First-principles data

| Compound | Symmetry | System | Theory | Remark | Result | experiment |
|---|---|---|---|---|---|---|
| cubic MoLi₂O₄ | Fd3̄m, cubic | - | r²SCAN | doubtful: it includes the strain energy of another functional's geometry | formation energy per atom -2.31 eV per atom | MoLi2O4 (R-3): formation enthalpy = -363.36 kcal/mol (298 K) |
| rhombohedral Al₂GaCoO₆ | R3, rhombohedral | - | PBE+U | - | magnetic moment per atom 0.00 μB/atom | - |
| rock salt GeTe | - | - | HSE06 | - | theoretical Eg^dir 0.507 eV | - |
| hexagonal Ni₃Pd₃GeSi₂ | P6̄, hexagonal | - | PBE | doubtful: it includes the strain energy of another functional's geometry | formation energy per atom -0.56 eV per atom | - |
| rhombohedral CuPt₂Co | R3̄m, rhombohedral | - | EAM (force field) | - | mean atomic volume 12.9 Å^3/atom | - |
| HfSSe | - | two-dimensional crystal | HSE06@PBE | - | theoretical Eg 1.56 eV | - |
| cubic MoNa₂O₄ | Fd3̄m, cubic | uniaxial strain ε = -0.5% along [001] | LAK | - | total energy per atom referenced to zero strain 0.099 meV/atom; σ (uniaxial, tension positive) -0.598 GPa | - |
| tetragonal CuRbO | I4/mmm, tetragonal | - | PBEsol | - | mean atomic volume 21.4 Å^3/atom | volume = 22.04 Å³/atom (diffraction) |